Crystal  Space group  System  Method  Remark  Result  observed
gamma-Cu₃Sn  -  P = 16 GPa  r²SCAN  -  average volume per atom 12.8 Å³ per atom  Cu3Sn (Cmcm) at ambient pressure: volume = 14.29 Å³/atom (293 K, diffraction)
tetragonal PdPtSi₂  P4mm, no. 99  -  GGA-PBEsol  -  near-Fermi-level density of states (DOS, window half-width ≈ 0.2 eV) 0.188 states/eV per atom; Fermi velocity averaged over the Fermi surface 7.388 10⁵ m/s  -
rhombohedral nickel monoaluminide (NiAl)  R-3m, no. 166  -  r²SCAN  -  C13 90.80 GPa; C33 362.8 GPa; C44 70.46 GPa; Poisson's ratio (Voigt–Reuss–Hill average) 0.310; longitudinal sound velocity v_l (polycrystalline) 6.588 km s⁻¹; polycrystalline transverse sound velocity 3.458 km s⁻¹  NiAl (Pm-3m): Poisson's ratio = 0.307
cubic perovskite barium zirconium oxide  -  -1% (110) biaxial strain  GGA-PBEsol  -  electron band mass 0.48 m0  -
Na2ScCrSe4  P2/m  spins up-up-down  r²SCAN  -  net spin moment 0.12 μ_B/atom  -
orthorhombic Sr₃ZrTiRuO₉  Amm2, no. 38  -  HISS  -  net spin moment 0.13 μ_B/atom  -
Ba2ScBiN6  P4/mmm  +1.6% uniaxial strain along [110]  CHGNet 0.3.0 (machine-learned potential)  -  average volume per atom 16.6 Å³ per atom  -
tetragonal POF  P4₁2₁2, no. 92  -  r²SCAN  -  average volume per atom 15.8 Å³ per atom  -
monoclinic Pt₂PdTeSe₅  Cm, no. 8  -  GGA-PBEsol  -  bulk elastic modulus 69 GPa  -
Hf6IrCo  I4/mmm  -  BEEF-vdW  doubtful: it includes the strain energy of another functional's geometry  formation enthalpy -0.33 eV per atom  -
CdZnSe2  Pna21  -  HSE06  -  formation enthalpy -0.81 eV per atom  -
tetragonal ZnNiN  P4/mmm, no. 123  keeping the MgNiN lattice  r²SCAN  doubtful: the average over energy may be far from the value at the Fermi level itself, and can even change the other way  near-Fermi-level density of states (DOS, window half-width ≈ 0.2 eV) 0.483 states/eV per atom  -